With PBE+D3, we obtain for α-quartz silicon dioxide (P3121) (+1.2% strain applied along the [0001] axis) a theoretical E_gap of 5.82 eV. When unstrained SiO2 (α-quartz, P3121) is measured, the band gap is 8.9 eV. Calculations on B2 MgY (Pm-3m) (+2.4% strain applied along the [110] axis) with r2SCAN yield a theoretical E_gap of 0.00 eV. With PBE0@PBE, we obtain for AlBP2 (R3m) ((11-20) in-plane biaxial strain of -1%) a theoretical E_gap of 1.70 eV. With r2SCAN, we obtain for α-beryllium sulphate a theoretical E_gap of 7.93 eV. With r2SCAN+rVV10, we obtain for CuAg3Br4 (Pm-3m) a theoretical E_gap of 0.45 eV. Calculations on NbSi2 (P6422) (on the lattice of CrSi2) with r2SCAN yield a theoretical E_gap of 0.00 eV. In the lab, unstrained NbSi2 (phase not stated) shows a band gap of 0 eV (metallic, no gap). Calculations on rock-salt sodium fluoride (Fm-3m) (uniaxial [110] strain of -3%, laterally clamped) with PBE0@PBE yield a theoretical E_gap of 9.42 eV. When unstrained NaF (Fm-3m) is measured, the band gap is 11.5 eV (approximate value). With PBEsol, we obtain for Nb3Ga (Pm-3n) (using the Mo3Ga cell parameters) a theoretical E_gap of 0.00 eV. In the lab, unstrained Nb3Ga (Pm-3n) shows a band gap of 0 eV (a metal, no gap).